Simulation summary

HSE06+D3 predicts that C16H8F6O6S2 [P-1] (at 3 gigapascals) has an a of 5.588 angstrom, a b-axis length of 8.152 angstrom, a c-axis lattice parameter of 9.255 angstrom, a ρ of 2.121 g/cc, an average nearest-neighbor distance ⟨d_NN⟩ of 1.246 angstrom and a shortest center-to-vertex distance in the H coordination polyhedron of 1.076 angstrom. Measurements on C16H8F6O6S2 (P-1) find a = 5.801, b = 8.592, c = 9.705 Å (single crystal, 100 K, single-crystal X-ray diffraction, on the paper's own axes). WC gives LaAu4In3 [P4/mmm] (remark: doubtful: it includes the strain energy of another functional's geometry) a formation enthalpy of -0.26 eV atom⁻¹. SCAN+rVV10 gives zirconium trisulphide [P2_1/m] ([001]–[010] shear strain: +4.5%) a hole effective mass (harmonic mean over directions) of 0.747 m0, a strain energy E_s of 2.392 meV/atom and a σ_shear of 0.704 GPa. In experiments on unstrained ZrS3 (P21/m), the hole mass is 0.49 m_e (along a, nano-ARPES). PBEsol predicts that the cesium uranium iodide Cs2UI6 [P-3m1] has a V/N of 44.6 Å3/atom.